First-principles data

Formula  Symmetry  System  Functional  Remark  Result  measured
tetragonal Ca2LaCP  P4mm  biaxial ε∥ = +1.5%, (001) plane  r²SCAN  -  unit-cell edge length a 4.684 Å; lattice constant c 5.913 Å; calculated density 3.354 g cm⁻³; average nearest-neighbour interatomic distance 2.497 Å; shortest bond length from La to its first coordination sphere 2.252 Å; largest La–ligand distance in the first coordination shell 2.252 Å  -
rock-salt RbCl  Fm-3m  -3% biaxial strain in the (001) plane  revPBE  -  calculated smallest valence-to-conduction band gap at the same k-point 5.517 eV  unstrained RbCl (NaCl type, Fm-3m): band gap 8.2 eV
rhombohedral MgAg  R-3m  biaxial ε∥ = -3%, (0001) plane  EAM (force field)  doubtful: it relaxed to a cell whose proportions differ from the given one's by over 8%  E(ε) − E(0) 16.41 meV/atom; average in-plane stress (σxx + σyy)/2 (tensile > 0) -4.952 GPa  -
NaTl-type LiIn  -  -  MACE-MPA-0 (machine-learned potential)  -  volume 20 Å^3/atom  volume 19.53 Å³/atom (diffraction)